Calculated properties

* ε-Ag$_3$Sn (space group Pmmn, #59), (010) surface: DFT (r2SCAN) surface energy 0.80 J m-2
* TiBr2 (space group P63/mmc): hybrid DFT (HSE06) calculated energy gap 1.03 eV
* Li6BeO4 (space group P42/nmc): DFT (r2SCAN) calculated energy gap 6.22 eV
* HfTa9Nb2C6 (space group Cm): r2SCAN, intrinsic part, bands filled at 300 K r2SCAN spin Hall conductivity with spin polarization parallel to the spin current 319 ħ/e S/cm, spin-Hall conductivity (SHC) at the r²SCAN level -911 ħ/e S/cm
* rhombohedral V$_2$Os$_7$C (space group R3m, #160): DFT (r2SCAN) magnetic moment 0.00 μB/atom
* cubic Na$_4$Zn$_3$V$_3$O$_{12}$Cl (space group P$\bar{4}$3n, #218), wavelength: 1064: at 1064 nm, r2SCAN carried to HSE06's gap by Miller's rule highest phase-matchable effective SHG coefficient at 1064 nm 0.00 pm/V, phase-matched second-harmonic figure of merit d_eff²/n³ at a fundamental wavelength of 1064 nm 0.00 pm²/V², d$_{powder}$(1064 nm) 1.52 pm/V, d$_{max}$ at 1064 nm for E(2ω) ∥ E(ω) 2.07 pm/V
* orthorhombic La$_2$YAlTe$_6$ (space group Cmc2$_1$, #36): a learned potential, on a structure that the potential relaxed and DFT didn't volume after relaxation with a machine-learning interatomic potential instead of DFT 33.90 Å³ per atom, ΔE$_f$ with both energy and relaxation from an ML potential instead of DFT -1.444 eV/atom, energy relative to competing phases from a machine-learning potential, on a geometry optimized with the potential but not with DFT 41 meV per atom
* orthorhombic CdZnP$_4$ (space group C222$_1$, #20): HSEsol ε$_∞$ 13.95, lowest zone-centre optical mode frequency 48 1/cm, max. Gamma-point phonon frequency (incl. LO/TO splitting) 492 1/cm
* Au2In3 (space group P63/mmc): DFT (r2SCAN) shear modulus 20 GPa, elastic modulus (E) 56 GPa
* rhombohedral FeAl$_3$O$_6$ (space group R3, #146), temperature: 300, grain: 20, mass of: Fe, mass: 27.0: Boltzmann equation in r2SCAN+U, with Fe's mass set to 27 (remark: without scattering by spins) lattice thermal conductivity along the b axis at 300 K (BTE, r2SCAN+U) with the atomic mass of one element modified 23.95 W/m-K, c-axis lattice thermal conductivity at 300 K from the Boltzmann transport equation in r2SCAN+U with the atomic mass of one element modified 23.77 W/m-K, directionally averaged κ$_L$ (300 K, 20 nm grains, r²SCAN+U phonon BTE, one element's mass modified) 8.85 W/m-K
* LaAlTeO6 (space group P312): DFT (r2SCAN) mean linear thermal expansion coefficient at 300 K within the full quasi-harmonic approximation (r2SCAN) 4.2 ppm/K, absolute ratio of negative- to positive-Grüneisen mode contributions to thermal expansion at 300 K, calculated with r²SCAN 10 %, phonon thermal conductivity divided by linear expansion coefficient at 300 K from r2SCAN 2.02 MW/m
* xenotime yttrium(III) phosphate: r2SCAN+rVV10 cell volume per atom 11.9 Å³ per atom [expt.: volume 11.87 Å³/atom (diffraction)]
* monoclinic Cd$_2$In$_6$Sn$_2$AsP$_9$ (space group C2, #5): Boltzmann equation in r2SCAN+rVV10 Wigner coherence term as a fraction of the total lattice thermal conductivity at 300 K (r2SCAN, Boltzmann transport) 0.87 %, ratio of κ$_L$ in the most conductive direction to that in the least conductive at 300 K (Boltzmann transport, r²SCAN) 1.26, 300 K lattice thermal conductivity (LTC) in the lowest-κ direction from r2SCAN Boltzmann transport calculations 14.51 W/m-K, mean relative phonon linewidth at 300 K (BTE, r2SCAN) 0.47 %, average lattice thermal conductivity at 300 K (r2SCAN+rVV10) 16.7 W/m-K
* Ag2PdO3 (space group Cm): hybrid DFT (HSE06) calculated energy gap 1.40 eV
* tetragonal MgBeSe$_2$ (space group I$\bar{4}$2d, #122), temperature: 300: r2SCAN+rVV10 lattice thermal conductivity κ$_L$ in the c direction at 300 K from the phonon BTE with the r2SCAN functional 17.01 W/m-K
* tetragonal Ga$_2$GeSe (space group I$\bar{4}$2d, #122): hybrid DFT (HSE06) calculated minimum direct band gap 1.28 eV